{"compound": "GaInNSb", "space_group": "R3m, #160", "system": "(0001) biaxial strain, ε = +2.4%", "method": "PBEsol", "theoretical band gap [eV]": 0.00}
{"compound": "Ag3In3SbSn", "space_group": "Pmm2, #25", "system": "-1.2% uniaxial deformation along [010]", "method": "r²SCAN", "theoretical band gap [eV]": 0.00}
{"compound": "ordered GaTe0.25Se0.5S0.25", "space_group": "P3m1, #156", "method": "r2SCAN+D4", "theoretical band gap [eV]": 0.73}
{"compound": "WSSe", "space_group": "R3m", "experiment": "WSSe (R3m): optical gap = 1.77 eV (film, 1 layer, 295 K, micro-photoluminescence peak)", "method": "PBE0@PBE", "theoretical band gap [eV]": 1.91}
{"compound": "H2LaO4Y", "space_group": "Pm, #6", "method": "GW (G₀W₀@PBE)", "theoretical band gap [eV]": 5.64}
{"compound": "ordered In0.25Ga0.25Sc0.5N", "space_group": "P3m1, #156", "system": "ordered, space group P3m1, 10% unlike pairs", "method": "HSE06", "theoretical band gap [eV]": 2.38}
{"compound": "molybdenum sulfide selenide (MoSeS)", "space_group": "P-6m2, #187", "system": "(0001) biaxial strain, ε = -0.75%", "experiment": "MoSeS (Janus 1H monolayer, P3m1): optical gap = 1.75 eV (monolayer, 77 K, photoluminescence)", "method": "HSE06@PBE", "theoretical band gap [eV]": 0.88}
{"compound": "O2PbZn", "space_group": "P4mm, #99", "method": "rVV10", "theoretical band gap [eV]": 1.53}
{"compound": "Ba2O6SnZr", "space_group": "Fm-3m, #225", "experiment": "BaZr0.5Sn0.5O3 (alloy, Pm-3m): band gap = 4.2 eV (UV-vis diffuse reflectance at room temperature)", "method": "PBE0@PBE", "theoretical band gap [eV]": 6.68}
{"compound": "ordered CoGe0.25Si0.75", "space_group": "R3, #146", "method": "HSEsol", "theoretical band gap [eV]": 0.00}
{"compound": "zinc silicate phase II", "system": "(001) biaxial strain, ε = -1%", "experiment": "unstrained Zn2SiO4 (willemite, R-3): band gap = 5.4 eV", "method": "PBE", "theoretical band gap [eV]": 2.68}
{"compound": "cubic lanthanum aluminum oxide", "experiment": "LaAlO3 (perovskite, R-3c): band gap = 5.6 eV", "method": "PBE", "theoretical band gap [eV]": 3.48}
{"compound": "ordered Sc0.5Al0.5N", "space_group": "P3m1, #156", "method": "PBE+SOC", "theoretical band gap [eV]": 3.19}
{"compound": "magnesium silicon phosphide (MgSiP2)", "space_group": "P3m1, #156", "system": "with the lattice vectors of MgSiAs2", "experiment": "unstrained MgSiP2 (chalcopyrite, I-42d): band gap = 2.34 eV (UV-vis-NIR transmittance)", "method": "r2SCAN+D3(BJ)", "theoretical band gap [eV]": 0.00}
{"compound": "ordered Zr0.5Hf0.5N", "space_group": "P-6m2, #187", "method": "PW91", "theoretical band gap [eV]": 0.00}
{"compound": "beta-Si3N4", "space_group": "P63/m", "system": "+1.6% uniaxial strain along [0001]", "experiment": "unstrained Si3N4 (Fd-3m): band gap = 5.05 eV", "method": "GLLB-SC", "theoretical band gap [eV]": 6.84}
{"compound": "CdSbS2Br", "space_group": "C2/m", "method": "PBE", "theoretical band gap [eV]": 1.52}
{"compound": "ordered LuTa0.5Nb0.5O4", "space_group": "P2, #3", "method": "HSE06", "theoretical band gap [eV]": 5.14}
{"compound": "B4FeMnMo4", "space_group": "P4/m, #83", "system": "+3% biaxial strain parallel to (001), zero out-of-plane strain", "method": "PBEsol", "theoretical band gap [eV]": 0.00}
{"compound": "Hf3SnO8", "space_group": "P-4m2", "system": "at 4 GPa", "method": "r²SCAN", "theoretical band gap [eV]": 3.39}
{"compound": "ordered Ba0.5Ca0.5TiO3", "space_group": "P4/mmm, #123", "method": "HSE03", "theoretical band gap [eV]": 2.90}
{"compound": "MgHg2Te3", "space_group": "I-4m2", "system": "-2.4% uniaxial strain along [110]", "method": "PBEsol", "remark": "doubtful: the gap is so narrow that the bands may be crossed or inverted", "theoretical band gap [eV]": 0.06}
{"compound": "SnSi3Ge4", "space_group": "Amm2", "system": "-1.2% biaxial strain in the (010) plane", "method": "HSE06", "theoretical band gap [eV]": 0.34}
{"compound": "h-boron nitride", "space_group": "P63/mmc, #194", "system": "-0.75% uniaxial deformation along [0001]", "experiment": "unstrained BN (hexagonal, P63/mmc): band gap = 5.9 eV", "method": "HSE06@PBE", "theoretical band gap [eV]": 4.73}
{"compound": "Cd2S3Te3Zn4", "space_group": "Cm, #8", "method": "HSE06@PBE", "theoretical band gap [eV]": 1.30}
{"compound": "ordered GaTe0.5Se0.5", "system": "freestanding sheet, +1% in-plane biaxial strain", "method": "HSE06", "theoretical band gap [eV]": 1.97}
{"compound": "NbO6Sr2Ti", "space_group": "P4/mmm, #123", "system": "+2% uniaxial deformation along [001]", "method": "r2SCAN+SOC", "theoretical band gap [eV]": 0.00}
{"compound": "Li3PS4", "space_group": "I-42m", "system": "+1% uniaxial strain along [110]", "method": "HSE06@PBE", "theoretical band gap [eV]": 3.98}
{"compound": "AlB2-type yttrium diboride", "system": "uniaxially strained by +1.5% along [1-100], zero transverse strain", "experiment": "unstrained YB2 (P6/mmm): band gap = 0 eV (metallic, no gap)", "method": "rSCAN", "theoretical band gap [eV]": 0.00}
{"compound": "PtS", "space_group": "P42/mmc", "system": "+0.5% biaxial strain in the (100) plane", "experiment": "unstrained PtS (P42/mmc): optical gap = 0.8 eV (298 K)", "method": "GW (G₀W₀@PBE)", "theoretical band gap [eV]": 1.05}
{"compound": "HOSc", "space_group": "Fddd, #70", "system": "at 9 gigapascals", "method": "HSE06", "theoretical band gap [eV]": 2.88}
{"compound": "Ti2Ru3Al3", "space_group": "P-4m2", "system": "+0.8% biaxial strain in the (100) plane", "method": "r²SCAN", "theoretical band gap [eV]": 0.00}